Formula; Symmetry; System; Method; Result; observed
trigonal TiMoCo; P3m1; -; r²SCAN; formation energy 0.22 eV atom⁻¹; -
hexagonal Pt2Al3; P63/mmc; -; r²SCAN-L; formation energy -0.85 eV atom⁻¹; Pt2Al3 (P-3m1): formation enthalpy -475 kJ/mol (quoted from the de Boer and Pretorius compilations)
hexagonal K2NbVS4; P-6m2; -; PBEsol; "G_VRH 50.22 GPa; E_Hill 123.7 GPa; elastic constant C11 143.2 GPa; elastic constant C12 48.91 GPa; elastic constant C13 33.73 GPa"; -
tetragonal CdHg2ZnTe4; I-4; under biaxial strain of -1.6% in the (001) plane; SevenNet-l3i5 (machine-learned potential); "strain energy per atom 2.002 meV per atom; mean in-plane normal stress in the tension-positive convention -0.579 GPa"; -